crystal; space group; system; theory; remark; result; lab value
Na3HF2; C2/m; (001) surface, 19.0 Å film; DFT (PBE); -; surface formation energy 0.4 J m-2; -
(11-20) HgZnBiBr surface; P3m1; 9.4 Å film; PBE+D3(BJ); -; E_vac − E_CBM 4.2 eV; -
4H-Ag; P63/mmc; (10-10) surface, 5.1 Å film; DFT (PBEsol); doubtful; electronic density of states near the Fermi level (within about 0.2 eV) 0.315 states/eV per atom; -
AlNO4; I-4; (100) surface, 6.9 Å film; PBE0@PBE; -; valence band maximum below the vacuum level 8.7 eV; -
tetragonal LaC2; -; -; PET-MAD-S 1.6 (machine-learned potential); -; mean atomic volume 17 Å3/atom; volume 16.95 Å³/atom (diffraction)
ZrSSe; R3m; -; PBE+D3(BJ); -; mean atomic volume 23 Å3/atom; -
(010) YSc2In2N5 surface; Imm2; 4.7 Å film; DFT (PBE); -; "average nearest-neighbour interatomic distance 2.232 Å; film thickness (nucleus to nucleus) 2.683 Å; minimum nearest-neighbour distance 2.111 Å"; -
TiCrV2O8; C2/m; -; DFT (PBE); -; "calculated density 3.757 g/cm3; average nearest-neighbour interatomic distance 1.772 Å; lattice parameter a 8.404 Å; unit-cell edge length b 5.642 Å; c 6.146 Å; conventional unit cell angle β 90.34 degrees"; -
(111) fluorite-type CoSi2 surface; -; 15.5 Å film; MACE-MPA-0 (machine-learned potential); -; surface formation energy 1.5 J m-2; -
(111) Ti surface; Fm-3m; 4.7 Å film; revPBE; doubtful: it includes the strain energy of another functional's geometry; surface formation energy 1.7 J m-2; Ti (phase not stated): mean surface energy 1.69 J/m² (solid-vapor, at the melting point)
Mg4Zn3O7; R-3m; -; BLYP; doubtful: it includes the strain energy of another functional's geometry; E_f -2.3 eV/atom; -
(10-10) NiPd surface; P-3m1; 9.3 Å film; DFT (PBE); -; "average nearest-neighbour interatomic distance 2.494 Å; film thickness (nucleus to nucleus) 7.862 Å; minimum nearest-neighbour distance 2.406 Å"; -